First-principles data

Within vdW-DF2, Magnéli phase tetravanadium heptoxide is found to have an a of 5.646 Å, a cell parameter along the b axis of 6.925 Å, a unit-cell parameter c of 7.135 Å, a lattice angle α of 64.47 deg, a lattice angle β of 70.74 deg and a γ of 75.36 deg. As measured, it has a = 5.504 Å (four-circle X-ray diffraction, on the paper's own axes).
sodium hexatitanate (C2/m, monoclinic) was studied in RPBE, where its E$_f$ equals -2.75 eV per atom. When it is measured, the formation enthalpy is -6320 kJ/mol (powder, 298.15 K, hydrofluoric acid solution calorimetry).
cubic elpasolite Cs$_2$KMnF$_6$ was studied in LAK, where its cell volume per atom equals 18.3 Å3/atom.
Within optB86b-vdW, demicheleite-(I) (bismuth sulfoiodide) is found to have an E$_f$ of -0.45 eV per atom. In experiments on it, the formation enthalpy is -121.2 kJ/mol (powder, 298 K, EMF with an ionic-liquid electrolyte).
CdCl2-type NiI2 (R-3m) was studied in OFR2, where its E$_f$ equals -0.24 eV per atom. In experiments on NiI2 (R-3m), the formation enthalpy is -86 kJ/mol (hexagonal).
Within PBE0, gadolinium vanadate (I4$_1$/amd, tetragonal) (remark: in its own antiferromagnetic order) is found to have a magnetic moment of 0.00 Bohr magnetons per atom.
KBaB$_5$O$_9$ (P2$_1$/c, monoclinic) was studied in BEEF-vdW, where its cell volume per atom equals 13.0 Å3/atom. Experimentally, KBaB5O9 (P21/c) has a volume of 12.29 Å³/atom (296 K, diffraction).
Ni3Ti-type HfPd$_3$ was studied in PET-OMATPES (a learned potential that was trained on r2SCAN), at its own relaxed structure and not DFT's, where its E$_f$ equals -0.89 eV per atom. When it is measured, the formation enthalpy is -354 kJ/mol.